DFT results

According to EV93, CsRbH2Se2 [Pm] has a hole mass (harmonic mean over directions) of 1.149 m_e.

According to PBEsol, Cu$_2$ZnSnSe$_3$S [Cm, monoclinic] (remark: without LO-TO splitting) has a highest zone-center phonon frequency of 305 cm-1.

In experiments on HfReSi (P-62m), a = 6.924, c = 3.389 Å (X-ray powder diffraction). According to r2SCAN, HfReSi [P$\bar{6}$2m, hexagonal] has a density of 13.89 g/cm³, a mean distance to the nearest neighbour of 2.574 Å, a lattice constant a of 6.935 Å, a lattice constant c of 3.383 Å and a mean distance from the Hf site to its 11 nearest neighbours of 2.849 Å.

Experimentally, Mn3Si (D0_3, Fm-3m) has an ordered moment of 1.72 μB (for Mn, 4.2 K, C site). According to HISS, Mn$_3$Si [Pm$\bar{3}$n, cubic] has a density of states within about 0.2 eV of the Fermi level of 0.326 states/eV per atom, a spin polarisation near the Fermi level of 30.42 % and a largest spin moment on one atom of 4.208 μB.

According to MS2, RbLiS [P$\bar{6}$m2, hexagonal] has a formation energy of -1.25 eV/atom.

According to HSE06, CsRb$_2$Ir$_3$S$_6$ [Cm, monoclinic] has a formation energy of -0.82 eV/atom.

At the r²SCAN+rVV10 level, TiNiGa [I4mm, tetragonal] shows a density of states within about 0.2 eV of the Fermi level of 0.856 states/eV per atom, a mean Fermi velocity of 2.789 10⁵ m/s, a Drude plasma energy (mean over directions) of 3.947 eV, a Drude plasma energy (in the basal plane) of 3.588 eV, a Drude plasma energy (along c) of 4.582 eV and a resistivity times mean free path, ρλ (mean over directions) of 11.77 10⁻¹⁶ Ω m².

According to MACE-MPA-0 (machine-learned potential), BaScSiF [P4/nmm, tetragonal] has a volume of 25.3 Å³/atom.

At the HISS+SOC level, NbWSiC$_3$ [P3m1, trigonal] shows a calculated band gap of 0.00 eV.

According to PBEsol, NiAuIn$_2$ [P4/mmm, tetragonal] (at 10 gigapascals) has a lowest optical phonon at the zone centre (negative if imaginary) of 67.85 cm⁻¹.

At the LDA (VWN) level, Mo$_3$GeSi$_2$ [P4/mmm, tetragonal] (lattice fixed to that of Ru$_3$GeSi$_2$) shows a density of states within about 0.2 eV of the Fermi level of 0.941 states/eV per atom.

According to PBEsol, W$_3$Mo [Pmm2, orthorhombic] has a volume of 15.8 Å³/atom.